Q: What does r2SCAN+U+rVV10 fit to orders give for Rb2NiFeCl6 [P4/mmm]?
A: The magnon bandwidth from energy mapping is 121 meV, the Weiss temperature θ from a fit to spin-configuration energies is -349 K and the spin-wave velocity (total-energy mapping) is 22.9 km s⁻¹.

Q: What does HSE06 hybrid DFT give for AcMg$_3$P$_3$ [P6$_3$/mmc, #194]?
A: The computed bandgap is 1.47 eV.

Task: estimate the r2SCAN+U result for HeCoF$_3$ [Cmmm, #65].
Answer: volume 11.1 A^3/atom

Task: estimate the r2SCAN+U result for CsCoF$_4$ [P4/mmm, #123].
Answer: computed smallest direct gap 2.77 eV

Q: What does r2SCAN meta-GGA give for RbMnTe$_2$ [I-4m2, #119]?
A: The volume is 35.5 A^3/atom.

Task: estimate the r2SCAN+U result for ReVMgO7 [#146].
Answer: volume 18.4 A^3/atom

Task: estimate the r2SCAN meta-GGA result for MnIr [I41/amd].
Answer: crystallographic density D$_x$ 15.08 g/cm^3, E$_{hull}$ (compound itself excluded from the hull) 30 meV atom⁻¹, atomization energy per atom 5.62 eV/atom and D(E$_F$) 0.55 per eV per atom

Q: What does rev-vdW-DF2 give for RbI [I4/mcm]?
A: The computed smallest direct gap is 3.32 eV.
In experiments on RbI (rocksalt, Fm-3m), the band gap is 6.1 eV.

Q: What does DD-RSH-CAM with spin-orbit coupling give for RbGeCl$_3$ [R3c, #161]?
A: The computed bandgap difference (lowest direct − fundamental, DD-RSH-CAM) is 0.02 eV.

Task: estimate the r2SCAN meta-GGA result for HoHSe [P-6m2, #187].
Answer: volume 16.3 A^3/atom

Q: What does PET-MAD, harmonic (on a structure that the potential relaxed and DFT didn't) give for KBSe$_3$ [Cc, #9]?
A: The lowest Γ-point optical phonon frequency from a machine-learned potential (negative if imaginary) is 28 1/cm, the ω$_{max}$(Γ) (MLIP, no LO-TO splitting) is 661 1/cm, the phonon ω$_{min}$ over cell-doubling q (ML potential, < 0 if imaginary) is 3 1/cm, the wavenumber of the largest imaginary mode from a machine-learned force field (written as negative, 0 if absent) is 0 1/cm, the highest phonon wavenumber calculated with a machine-learning force field is 661 1/cm and the first moment of the normalised phonon DOS from a machine-learned potential is 216 1/cm.

Task: estimate the r2SCAN+U result for RbNiO$_3$ [P6$_3$/mmc, #194].
Answer: magnetic moment 0.20 μ_B/atom